r2SCAN meta-GGA run on wurtzite CdS (P63mc) finished: GH = 16.79 GPa, modulus of elasticity (Hill average) = 46.15 GPa, elastic stiffness coefficient c11 = 84.61 GPa, elastic stiffness coefficient c12 = 52.59 GPa, elastic stiffness coefficient c13 = 45.36 GPa [measured: shear modulus = 15 GPa, Young's modulus = 45 GPa, C11 = 90.7 GPa, C12 = 58.1 GPa (wurtzite, 300 K), C13 = 51 GPa]
PET-MAD-S 1.6 (machine-learned potential) run on BaLuTe2F (P4/mmm) finished: GH = 31.85 GPa, modulus of elasticity (Hill average) = 79.10 GPa, elastic stiffness coefficient c11 = 106.3 GPa, elastic stiffness coefficient c12 = 26.88 GPa, elastic stiffness coefficient c13 = 13.12 GPa, elastic stiffness coefficient c33 = 141.6 GPa
PET-OMat-S (machine-learned potential) run on RbMgCrBr6 (P312) finished: GH = 6.97 GPa, modulus of elasticity (Hill average) = 17.97 GPa, elastic stiffness coefficient c11 = 33.02 GPa, elastic stiffness coefficient c12 = 12.30 GPa, elastic stiffness coefficient c13 = 8.49 GPa, elastic stiffness coefficient c33 = 15.10 GPa
WC run on ordered Mg0.5Hg0.5SnAs2 (I-4) finished: GH = 20.56 GPa, modulus of elasticity (Hill average) = 54.56 GPa, elastic stiffness coefficient c11 = 68.94 GPa, elastic stiffness coefficient c12 = 44.31 GPa, elastic stiffness coefficient c13 = 44.11 GPa, elastic stiffness coefficient c33 = 69.99 GPa
PET-OMat-S (machine-learned potential) run on ordered Ga0.625Al0.375Sb0.75As0.25 (Cm) finished: GH = 30.16 GPa, modulus of elasticity (Hill average) = 75.08 GPa, VRH Poisson's ratio = 0.245, empirical Vickers hardness estimate = 4.554 GPa, speed of sound (longitudinal, polycrystalline) = 4.313 km s⁻¹, aggregate shear-wave velocity VS = 2.507 km s⁻¹
SevenNet-0 (machine-learned potential) run on La4Au3Li (Pmm2), on the lattice of La4Au3Zn finished: GH = 7.81 GPa, modulus of elasticity (Hill average) = 22.32 GPa, VRH Poisson's ratio = 0.429, speed of sound (longitudinal, polycrystalline) = 2.721 km s⁻¹, aggregate shear-wave velocity VS = 0.958 km s⁻¹, elastic Debye temperature θD = 106.6 K
PET-OMat-S (machine-learned potential) run on Y4AsSb2Se (Imma), Imma-ordered, unlike-pair fraction 62% finished: GH = 39.23 GPa, modulus of elasticity (Hill average) = 98.01 GPa, highest Γ-point phonon frequency of the simulation cell = 194.1 1/cm, ΔE relative to the P2/m configuration = 19.78 meV per atom, VRH Poisson's ratio = 0.249, speed of sound (longitudinal, polycrystalline) = 4.519 km s⁻¹
PET-OMat-S (machine-learned potential) run on Ti6CoZn (I4/mmm) finished: GH = 47.89 GPa, modulus of elasticity (Hill average) = 126.3 GPa, elastic stiffness coefficient c11 = 163.7 GPa, elastic stiffness coefficient c12 = 93.68 GPa, elastic stiffness coefficient c13 = 97.71 GPa, elastic stiffness coefficient c33 = 141.5 GPa
PET-OMat-S (machine-learned potential) run on Nb7Cu (I4/mmm) finished: GH = 23.87 GPa, modulus of elasticity (Hill average) = 68.20 GPa, elastic stiffness coefficient c11 = 202.7 GPa, elastic stiffness coefficient c12 = 151.9 GPa, elastic stiffness coefficient c13 = 130.3 GPa, elastic stiffness coefficient c33 = 206.8 GPa
SevenNet-0 (machine-learned potential) run on Ba3Nb2HfO9 (P-3m1) finished: GH = 73.75 GPa, modulus of elasticity (Hill average) = 191.2 GPa, elastic stiffness coefficient c11 = 251.2 GPa, elastic stiffness coefficient c12 = 105.0 GPa, elastic stiffness coefficient c13 = 113.2 GPa, elastic stiffness coefficient c33 = 242.5 GPa
PET-OMat-S (machine-learned potential) run on Nb2MoRu (Fm-3m) finished: GH = 92.28 GPa, modulus of elasticity (Hill average) = 243.5 GPa, elastic stiffness coefficient c11 = 400.6 GPa, elastic stiffness coefficient c12 = 136.6 GPa, elastic stiffness coefficient c44 = 72.37 GPa, VRH Poisson's ratio = 0.319
SevenNet-l3i5 (machine-learned potential) run on TiCo3 (Pm-3m), lattice fixed to that of ZrCo3 finished: GH = 32.18 GPa, modulus of elasticity (Hill average) = 89.58 GPa, elastic stiffness coefficient c11 = 162.6 GPa, elastic stiffness coefficient c12 = 125.7 GPa, elastic stiffness coefficient c44 = 46.70 GPa, VRH Poisson's ratio = 0.392
MACE-MPA-0 (machine-learned potential) run on La2Nb2O7 (C2/m) finished: GH = 17.18 GPa, modulus of elasticity (Hill average) = 47.84 GPa, VRH Poisson's ratio = 0.392, speed of sound (longitudinal, polycrystalline) = 4.503 km s⁻¹, aggregate shear-wave velocity VS = 1.898 km s⁻¹, elastic Debye temperature θD = 242.8 K
PET-OMat-S (machine-learned potential) run on In2SnI4 (C2/m) finished: GH = 2.57 GPa, modulus of elasticity (Hill average) = 7.03 GPa, VRH Poisson's ratio = 0.369, speed of sound (longitudinal, polycrystalline) = 1.689 km s⁻¹, aggregate shear-wave velocity VS = 0.770 km s⁻¹, elastic Debye temperature θD = 71.67 K
PET-OMAD-S (machine-learned potential) run on purple plague (AuAl2) (Fm-3m) finished: GH = 36.29 GPa, modulus of elasticity (Hill average) = 97.29 GPa, elastic stiffness coefficient c11 = 133.2 GPa, elastic stiffness coefficient c12 = 85.84 GPa, elastic stiffness coefficient c44 = 48.33 GPa, VRH Poisson's ratio = 0.340
r2SCAN meta-GGA run on Ca3SO6 (R-3), lattice fixed to that of Ca3SeO6 finished: GH = 48.53 GPa, modulus of elasticity (Hill average) = 123.4 GPa, elastic stiffness coefficient c11 = 166.3 GPa, elastic stiffness coefficient c12 = 46.90 GPa, elastic stiffness coefficient c13 = 44.01 GPa
Stillinger-Weber (force field) run on HgZn6Te7 (I-4m2) finished: GH = 18.81 GPa, modulus of elasticity (Hill average) = 50.10 GPa, elastic stiffness coefficient c11 = 77.50 GPa, elastic stiffness coefficient c12 = 32.58 GPa, elastic stiffness coefficient c13 = 39.14 GPa, elastic stiffness coefficient c33 = 69.92 GPa
SevenNet-l3i5 (machine-learned potential) run on TiCo6Pt5 (Cmmm) finished: GH = 80.27 GPa, modulus of elasticity (Hill average) = 213.9 GPa, VRH Poisson's ratio = 0.333, speed of sound (longitudinal, polycrystalline) = 4.742 km s⁻¹, aggregate shear-wave velocity VS = 2.375 km s⁻¹, elastic Debye temperature θD = 334.0 K
PET-OMAD-S+D3(BJ) (machine-learned potential) run on Rb2CaSnTe4 (I-42m) finished: GH = 12.78 GPa, modulus of elasticity (Hill average) = 32.71 GPa, elastic stiffness coefficient c11 = 46.60 GPa, elastic stiffness coefficient c12 = 14.68 GPa, elastic stiffness coefficient c13 = 12.30 GPa, elastic stiffness coefficient c33 = 51.25 GPa
PET-OMat-S (machine-learned potential) run on MgTa2B6 (P6/mmm) finished: GH = 200.6 GPa, modulus of elasticity (Hill average) = 472.9 GPa, elastic stiffness coefficient c11 = 551.5 GPa, elastic stiffness coefficient c12 = 80.60 GPa, elastic stiffness coefficient c13 = 142.8 GPa, elastic stiffness coefficient c33 = 386.1 GPa
PET-OMAD-S (machine-learned potential) run on HfNb2N (P4/nmm) finished: GH = 56.04 GPa, modulus of elasticity (Hill average) = 152.4 GPa, elastic stiffness coefficient c11 = 267.4 GPa, elastic stiffness coefficient c12 = 146.1 GPa, elastic stiffness coefficient c13 = 137.9 GPa, elastic stiffness coefficient c33 = 254.8 GPa
MACE-MPA-0 (machine-learned potential) run on Au4MnGa (Cmmm) finished: GH = 18.91 GPa, modulus of elasticity (Hill average) = 53.93 GPa, VRH Poisson's ratio = 0.426, speed of sound (longitudinal, polycrystalline) = 3.167 km s⁻¹, aggregate shear-wave velocity VS = 1.140 km s⁻¹, elastic Debye temperature θD = 148.9 K
DFT (PBEsol) run on zirconium germanate (I-4m2) finished: GH = 55.10 GPa, modulus of elasticity (Hill average) = 150.0 GPa, elastic stiffness coefficient c11 = 307.0 GPa, elastic stiffness coefficient c12 = 100.5 GPa, elastic stiffness coefficient c13 = 136.8 GPa
PET-OMat-S (machine-learned potential) run on AgZn2GaSe4 (Pm) finished: GH = 19.64 GPa, modulus of elasticity (Hill average) = 52.10 GPa, VRH Poisson's ratio = 0.327, speed of sound (longitudinal, polycrystalline) = 3.832 km s⁻¹, aggregate shear-wave velocity VS = 1.944 km s⁻¹, elastic Debye temperature θD = 222.0 K